Relaxed structures from a DFT study of Y on Bi's site in Bi2Te3 (R-3m)

They can include metastable forms and reference structures, such as a clean host or a free molecule. Learned potentials proposed many of the starting structures, and made any amorphous part.

A periodic cell (Bi19Te30Y), relaxed in r2SCAN+rVV10:
50
Lattice="-10.9873 3.8061 0 -2.1975 6.3435 -10.4599 -2.1975 -8.8809 -10.4599" pbc="T T T"
Bi -13.188 -0.001 -18.873
Bi -8.8 -0.014 -18.868
Te -11.01 -1.302 -17.134
Te -6.615 -1.303 -17.118
Te -13.203 2.511 -17.15
Te -13.174 -2.502 -14.265
Te -8.777 -2.493 -14.278
Te -4.366 -2.479 -14.277
Te -6.573 1.32 -14.272
Te -10.984 1.299 -14.229
Te -13.145 5.106 -14.224
Te -8.778 5.113 -14.235
Bi -8.819 0.029 -12.55
Bi -10.986 -3.79 -12.51
Bi -6.586 -3.791 -12.55
Bi -13.177 -0.008 -12.532
Bi -4.394 0.028 -12.52
Bi -6.591 3.814 -12.485
Bi -10.953 3.865 -12.488
Bi -13.182 7.627 -12.493
Te -8.788 -5.062 -10.478
Te -4.42 -5.026 -10.45
Te -10.992 -1.257 -10.475
Te -10.989 6.345 -10.455
Te -6.597 6.332 -10.46
Te -6.548 -1.291 -10.445
Te -2.229 -1.251 -10.406
Te -8.771 2.529 -10.439
Te -4.394 2.533 -10.443
Y -4.398 -2.546 -8.559
Bi -2.2 -6.348 -8.415
Bi -8.773 -2.548 -8.416
Bi -11.001 1.246 -8.387
Bi -6.578 1.249 -8.359
Bi -2.22 1.245 -8.35
Bi -8.797 5.045 -8.406
Bi -4.396 5.062 -8.399
Te -6.574 -3.831 -6.76
Te -2.248 -3.829 -6.729
Te -4.405 -0.082 -6.66
Te -2.201 3.794 -6.652
Te -8.808 -0.054 -6.645
Te -11.001 3.759 -6.634
Te -6.613 3.769 -6.645
Te -2.186 -1.24 -3.811
Te -8.774 2.576 -3.794
Te -4.381 2.577 -3.826
Bi -2.211 1.258 -2.091
Bi -6.587 1.3 -2.043
Te -0.013 0.006 -0.015

A periodic cell (Bi19Te30Y, charge +2), relaxed in r2SCAN+rVV10:
50
Lattice="-10.9873 3.8061 0 -2.1975 6.3435 -10.4599 -2.1975 -8.8809 -10.4599" pbc="T T T"
Bi -8.725 -0.095 -18.937
Bi -13.183 0.008 -18.858
Te -6.687 -1.445 -17.1
Te -10.954 -1.226 -17.114
Te -13.252 2.536 -17.126
Te -13.15 -2.515 -14.295
Te -4.406 -2.472 -14.303
Te -10.93 1.343 -14.296
Te -13.211 5.143 -14.272
Te -8.81 -2.506 -14.246
Te -6.644 1.199 -14.032
Bi -13.234 0.038 -12.692
Bi -10.928 3.915 -12.589
Bi -10.99 -3.833 -12.496
Bi -6.606 -3.827 -12.544
Bi -8.925 -0.022 -12.49
Bi -6.534 3.846 -12.52
Bi -13.166 7.608 -12.49
Bi -4.373 0.017 -12.45
Te -8.771 -5.066 -10.457
Te -4.37 -5.005 -10.511
Te -6.644 -1.274 -10.462
Te -4.393 2.52 -10.46
Te -13.069 2.57 -10.462
Te -10.95 6.364 -10.46
Te -8.837 2.554 -10.371
Te -6.597 6.325 -10.441
Te -2.233 6.334 -10.428
Te -11.072 -1.302 -10.3
Y -4.362 -2.318 -8.825
Bi -8.973 -2.442 -8.518
Bi -10.865 1.417 -8.451
Bi -2.356 -6.498 -8.399
Bi -2.177 1.292 -8.362
Bi -4.403 4.976 -8.37
Bi -6.552 1.268 -8.327
Bi -8.773 5.122 -8.343
Te -5.829 -3.953 -6.688
Te -8.809 -0.027 -6.657
Te -4.359 -0.045 -6.703
Te -2.998 -3.978 -6.601
Te -10.991 3.805 -6.614
Te -6.622 3.757 -6.603
Te -2.185 3.786 -6.624
Te -2.163 -1.251 -3.811
Te -6.532 -1.201 -3.828
Te -8.772 2.58 -3.789
Te -4.365 2.57 -3.838
Bi -2.194 1.296 -2.11
Bi -6.584 1.303 -2.042

A periodic cell (Bi37Te57Y), relaxed in r2SCAN+rVV10:
95
Lattice="-4.3949 10.1496 -10.4599 -15.3822 3.8061 0 -4.3949 12.687 10.4599" pbc="T T T"
Te -4.396 10.148 -10.456
Bi -17.593 12.679 -8.429
Bi -13.197 12.679 -8.437
Bi -8.803 12.685 -8.435
Te -4.398 7.608 -6.732
Te -15.38 11.417 -6.732
Te -10.985 11.42 -6.734
Te -6.596 11.412 -6.735
Te -17.584 15.22 -6.74
Te -13.194 15.208 -6.746
Te -8.787 15.215 -6.723
Te -13.182 17.767 -3.768
Te -10.989 6.359 -3.716
Te -6.593 6.359 -3.717
Te -17.579 10.167 -3.715
Te -13.185 10.168 -3.709
Te -8.789 10.163 -3.719
Te -4.396 10.172 -3.721
Te -15.379 13.97 -3.702
Te -10.982 13.968 -3.71
Te -6.587 13.977 -3.718
Te -17.577 17.775 -3.699
Te -8.776 17.769 -3.712
Bi -13.179 5.081 -2.029
Bi -8.783 5.085 -2.016
Bi -4.386 5.071 -2.029
Bi -15.37 8.886 -2.015
Bi -10.979 8.892 -2.014
Bi -6.587 8.894 -2.032
Bi -17.561 12.697 -2.033
Bi -13.169 12.695 -1.997
Bi -8.793 12.712 -2.034
Bi -19.767 16.521 -2.029
Bi -15.351 16.516 -2.007
Bi -10.973 16.516 -2.015
Bi -6.572 16.509 -2.003
Bi -17.569 20.317 -1.998
Bi -13.172 20.301 -2.027
Bi -8.778 20.309 -2.024
Te -10.989 3.807 0.001
Te -6.593 3.816 0.005
Te -2.2 3.816 0.004
Te -13.186 7.614 -0.001
Te -8.785 7.616 0.008
Te -4.402 7.663 0.033
Te -15.388 11.43 0.004
Te -10.972 11.417 0.008
Te -6.558 11.395 0.037
Te -17.609 15.213 0.046
Te -13.172 15.223 0.018
Te -8.789 15.226 0.01
Te -19.773 19.029 0.023
Te -15.375 19.041 0.024
Te -10.989 19.031 0.008
Te -21.975 22.84 0.009
Te -17.579 22.834 0.014
Te -13.185 22.832 0.002
Y -4.41 10.144 1.887
Bi -15.4 6.334 2.025
Bi -11.004 6.335 2.018
Bi -13.199 10.148 2.019
Bi -17.592 10.162 2.047
Bi -10.991 13.944 2.036
Bi -13.206 17.744 2.037
Bi -8.807 17.753 2.034
Bi -19.789 21.562 2.038
Bi -15.39 21.561 2.04
Bi -11.005 21.558 2.031
Bi -6.609 6.352 2.062
Bi -8.783 10.126 2.063
Bi -15.401 13.931 2.067
Bi -6.583 13.943 2.071
Bi -17.606 17.762 2.079
Te -15.386 8.873 3.715
Te -11.004 8.877 3.711
Te -6.557 8.887 3.736
Te -17.629 12.706 3.685
Te -13.174 12.672 3.736
Te -8.79 12.674 3.746
Te -19.773 16.438 3.699
Te -10.987 16.481 3.736
Te -6.597 16.493 3.738
Te -17.579 20.309 3.746
Te -13.184 20.285 3.735
Te -15.384 16.48 3.751
Te -6.592 11.437 6.747
Te -17.581 15.228 6.734
Te -13.184 15.234 6.747
Te -8.796 15.244 6.75
Te -19.781 19.047 6.742
Te -15.373 11.422 6.758
Te -10.987 11.427 6.752
Bi -15.376 13.962 8.439
Bi -6.576 13.969 8.448
Bi -10.983 13.964 8.452

A periodic cell (Bi37Te57Y), relaxed in r2SCAN+rVV10:
95
Lattice="-4.3949 10.1496 -10.4599 -15.3822 3.8061 0 -4.3949 12.687 10.4599" pbc="T T T"
Te -4.395 10.15 -10.456
Bi -17.585 12.686 -8.408
Bi -13.19 12.689 -8.413
Bi -8.797 12.693 -8.415
Te -4.4 7.615 -6.695
Te -15.385 11.426 -6.689
Te -10.989 11.426 -6.695
Te -6.598 11.423 -6.696
Te -17.586 15.227 -6.694
Te -13.193 15.224 -6.695
Te -8.792 15.228 -6.684
Te -10.982 6.347 -3.757
Te -6.592 6.352 -3.753
Te -17.575 10.161 -3.754
Te -8.787 10.153 -3.756
Te -4.391 10.157 -3.759
Te -6.582 13.962 -3.752
Te -8.788 17.759 -3.753
Te -13.179 10.157 -3.748
Te -15.378 13.961 -3.744
Te -10.979 13.956 -3.749
Te -17.574 17.762 -3.742
Te -13.19 17.754 -3.74
Bi -8.801 12.705 -2.051
Bi -13.183 5.078 -2.046
Bi -8.79 5.077 -2.031
Bi -4.392 5.064 -2.049
Bi -15.376 8.883 -2.03
Bi -10.985 8.884 -2.031
Bi -6.595 8.889 -2.048
Bi -17.567 12.693 -2.047
Bi -13.179 12.686 -2.014
Bi -19.771 16.508 -2.044
Bi -15.353 16.511 -2.034
Bi -10.977 16.499 -2.017
Bi -6.586 16.505 -2.027
Bi -17.577 20.308 -2.021
Bi -13.185 20.304 -2.029
Bi -8.789 20.302 -2.042
Te -10.988 3.808 0.004
Te -6.593 3.811 0.004
Te -2.2 3.812 0.005
Te -13.185 7.614 0.002
Te -8.786 7.615 0.009
Te -4.399 7.662 0.035
Te -15.384 11.429 0.008
Te -10.98 11.419 0.006
Te -6.558 11.4 0.04
Te -17.616 15.209 0.045
Te -13.182 15.226 0.014
Te -8.787 15.224 0.009
Te -19.777 19.032 0.017
Te -15.379 19.032 0.018
Te -10.988 19.031 0.009
Te -21.973 22.839 0.006
Te -17.58 22.838 0.01
Te -13.185 22.84 0.007
Y -4.399 10.151 1.897
Bi -15.391 6.342 2.046
Bi -10.995 6.343 2.045
Bi -13.188 10.15 2.047
Bi -8.799 17.759 2.048
Bi -10.996 21.566 2.049
Bi -6.6 6.36 2.072
Bi -8.778 10.135 2.077
Bi -17.583 10.165 2.068
Bi -15.396 13.943 2.077
Bi -6.581 13.95 2.079
Bi -10.986 13.952 2.052
Bi -17.597 17.764 2.082
Bi -13.196 17.756 2.052
Bi -19.784 21.569 2.056
Bi -15.385 21.567 2.052
Te -6.553 8.904 3.721
Te -17.624 12.711 3.717
Te -19.779 16.447 3.72
Te -15.385 8.88 3.763
Te -10.997 8.882 3.767
Te -13.18 12.686 3.77
Te -8.791 12.685 3.781
Te -15.385 16.493 3.783
Te -10.989 16.492 3.77
Te -6.602 16.501 3.772
Te -17.579 20.315 3.778
Te -13.187 20.301 3.771
Te -15.37 11.413 6.713
Te -10.985 11.418 6.711
Te -6.594 11.418 6.705
Te -17.579 15.222 6.698
Te -13.179 15.224 6.708
Te -8.788 15.236 6.713
Te -19.777 19.043 6.712
Bi -15.381 13.957 8.418
Bi -10.989 13.959 8.435
Bi -6.582 13.958 8.431

A periodic cell (Bi19Te30Y), relaxed in HSE06:
50
Lattice="-10.9873 3.8061 0 -2.1975 6.3435 -10.4599 -2.1975 -8.8809 -10.4599" pbc="T T T"
Bi -13.187 -0.009 -18.876
Bi -8.796 -0.016 -18.874
Te -11.004 -1.304 -17.17
Te -13.212 2.503 -17.194
Te -6.613 -1.299 -17.146
Te -13.176 -2.496 -14.234
Te -8.772 -2.495 -14.242
Te -4.37 -2.482 -14.25
Te -10.989 1.281 -14.174
Te -6.566 1.32 -14.24
Te -13.144 5.114 -14.18
Te -8.78 5.122 -14.195
Bi -10.988 -3.791 -12.507
Bi -6.582 -3.787 -12.539
Bi -13.189 -0.007 -12.523
Bi -8.812 0.03 -12.546
Bi -4.394 0.023 -12.514
Bi -6.591 3.817 -12.481
Bi -10.952 3.867 -12.487
Bi -13.184 7.638 -12.488
Te -8.789 -5.062 -10.477
Te -10.992 -1.258 -10.479
Te -10.989 6.343 -10.462
Te -6.597 6.331 -10.463
Te -4.42 -5.024 -10.445
Te -6.548 -1.292 -10.441
Te -2.228 -1.25 -10.407
Te -8.772 2.533 -10.443
Te -4.394 2.534 -10.446
Y -4.395 -2.541 -8.577
Bi -2.202 -6.346 -8.421
Bi -8.769 -2.55 -8.418
Bi -11.006 1.242 -8.392
Bi -6.573 1.245 -8.365
Bi -2.221 1.24 -8.355
Bi -8.798 5.042 -8.41
Bi -4.396 5.064 -8.402
Te -6.567 -3.837 -6.804
Te -2.256 -3.832 -6.763
Te -8.804 -0.054 -6.679
Te -4.403 -0.077 -6.683
Te -11.004 3.754 -6.666
Te -6.615 3.767 -6.678
Te -2.206 3.793 -6.681
Te -2.187 -1.233 -3.786
Te -8.772 2.576 -3.766
Te -4.379 2.584 -3.793
Bi -2.21 1.257 -2.087
Bi -6.587 1.309 -2.035
Te -0.011 0.005 -0.013

A periodic cell (Bi19Te30Y, charge +2), relaxed in HSE06 with forces of up to 0.11 eV/Å left:
50
Lattice="-10.9873 3.8061 0 -2.1975 6.3435 -10.4599 -2.1975 -8.8809 -10.4599" pbc="T T T"
Bi -8.715 -0.106 -18.944
Bi -13.182 0.001 -18.865
Te -13.272 2.525 -17.163
Te -6.688 -1.443 -17.122
Te -10.945 -1.227 -17.149
Te -13.154 -2.515 -14.273
Te -4.395 -2.477 -14.276
Te -8.807 -2.509 -14.215
Te -10.952 1.328 -14.245
Te -13.193 5.149 -14.216
Te -6.641 1.219 -14.039
Bi -13.249 0.029 -12.682
Bi -10.92 3.913 -12.591
Bi -10.992 -3.837 -12.495
Bi -6.6 -3.827 -12.535
Bi -8.912 -0.013 -12.503
Bi -4.384 0.022 -12.451
Bi -6.535 3.847 -12.518
Bi -13.17 7.619 -12.483
Te -8.77 -5.065 -10.456
Te -4.369 -5.009 -10.507
Te -6.644 -1.272 -10.463
Te -4.394 2.519 -10.461
Te -13.067 2.573 -10.467
Te -10.952 6.362 -10.468
Te -8.846 2.554 -10.372
Te -6.598 6.329 -10.443
Te -2.231 6.337 -10.427
Te -11.065 -1.304 -10.298
Y -4.359 -2.334 -8.839
Bi -9.002 -2.43 -8.531
Bi -10.836 1.443 -8.47
Bi -2.367 -6.509 -8.408
Bi -2.182 1.287 -8.362
Bi -4.4 4.979 -8.371
Bi -6.546 1.268 -8.333
Bi -8.768 5.122 -8.348
Te -5.798 -3.99 -6.702
Te -4.365 -0.055 -6.729
Te -8.803 -0.019 -6.69
Te -3.026 -4.014 -6.618
Te -10.986 3.813 -6.636
Te -6.62 3.76 -6.629
Te -2.185 3.787 -6.647
Te -6.529 -1.183 -3.783
Te -2.177 -1.238 -3.766
Te -8.778 2.582 -3.765
Te -4.362 2.576 -3.812
Bi -2.195 1.308 -2.104
Bi -6.586 1.316 -2.037

A periodic cell (Bi19Te30Y), relaxed in DD-RSH-CAM:
50
Lattice="-10.9873 3.8061 0 -2.1975 6.3435 -10.4599 -2.1975 -8.8809 -10.4599" pbc="T T T"
Bi -13.188 -0.009 -18.866
Bi -8.795 -0.017 -18.866
Te -13.214 2.501 -17.17
Te -11.004 -1.307 -17.143
Te -6.616 -1.302 -17.117
Te -13.174 -2.495 -14.262
Te -8.767 -2.491 -14.269
Te -4.369 -2.478 -14.28
Te -6.563 1.325 -14.27
Te -10.988 1.282 -14.195
Te -13.139 5.115 -14.202
Te -8.78 5.127 -14.22
Bi -8.808 0.03 -12.555
Bi -10.986 -3.791 -12.518
Bi -6.58 -3.789 -12.549
Bi -13.19 -0.008 -12.533
Bi -4.394 0.022 -12.524
Bi -6.59 3.817 -12.491
Bi -10.951 3.864 -12.493
Bi -13.184 7.638 -12.499
Te -8.789 -5.061 -10.476
Te -10.991 -1.257 -10.478
Te -10.99 6.343 -10.46
Te -6.597 6.33 -10.462
Te -4.421 -5.018 -10.442
Te -6.546 -1.295 -10.442
Te -2.231 -1.25 -10.405
Te -8.772 2.531 -10.439
Te -4.394 2.533 -10.445
Y -4.397 -2.538 -8.569
Bi -2.206 -6.344 -8.412
Bi -8.768 -2.549 -8.408
Bi -11.009 1.242 -8.38
Bi -6.573 1.242 -8.354
Bi -8.799 5.043 -8.4
Bi -4.398 5.064 -8.392
Bi -2.222 1.24 -8.343
Te -6.554 -3.834 -6.789
Te -2.275 -3.826 -6.745
Te -4.404 -0.094 -6.658
Te -2.208 3.791 -6.653
Te -8.807 -0.057 -6.649
Te -11.004 3.751 -6.636
Te -6.618 3.762 -6.65
Te -2.187 -1.23 -3.815
Te -8.77 2.579 -3.794
Te -4.377 2.586 -3.824
Bi -2.209 1.261 -2.096
Bi -6.585 1.31 -2.045
Te -0.012 0.006 -0.013

A periodic cell (Bi19Te30Y, charge +2), relaxed in DD-RSH-CAM:
50
Lattice="-10.9873 3.8061 0 -2.1975 6.3435 -10.4599 -2.1975 -8.8809 -10.4599" pbc="T T T"
Bi -8.721 -0.102 -18.938
Bi -13.182 0.001 -18.855
Te -6.69 -1.441 -17.101
Te -10.946 -1.229 -17.12
Te -13.265 2.525 -17.136
Te -13.15 -2.511 -14.302
Te -4.398 -2.472 -14.305
Te -10.946 1.332 -14.273
Te -8.803 -2.505 -14.242
Te -13.195 5.151 -14.244
Te -6.643 1.207 -14.038
Bi -13.246 0.03 -12.694
Bi -10.919 3.91 -12.6
Bi -10.99 -3.833 -12.504
Bi -6.599 -3.828 -12.546
Bi -8.92 -0.017 -12.501
Bi -4.377 0.016 -12.455
Bi -6.536 3.847 -12.526
Bi -13.17 7.62 -12.494
Te -8.772 -5.066 -10.459
Te -4.37 -5 -10.503
Te -6.643 -1.273 -10.464
Te -4.393 2.521 -10.46
Te -13.069 2.571 -10.465
Te -10.953 6.36 -10.467
Te -8.844 2.555 -10.369
Te -6.598 6.329 -10.442
Te -2.232 6.337 -10.426
Te -11.068 -1.307 -10.295
Y -4.361 -2.325 -8.833
Bi -8.98 -2.44 -8.515
Bi -10.86 1.427 -8.452
Bi -2.362 -6.503 -8.398
Bi -2.183 1.285 -8.351
Bi -4.404 4.98 -8.361
Bi -6.548 1.265 -8.323
Bi -8.772 5.12 -8.338
Te -5.808 -3.978 -6.7
Te -4.365 -0.071 -6.704
Te -8.809 -0.026 -6.664
Te -3.013 -3.994 -6.613
Te -10.989 3.805 -6.609
Te -6.624 3.755 -6.601
Te -2.187 3.786 -6.619
Te -6.529 -1.177 -3.811
Te -2.171 -1.233 -3.799
Te -8.774 2.587 -3.79
Te -4.359 2.577 -3.841
Bi -2.193 1.309 -2.114
Bi -6.584 1.316 -2.046
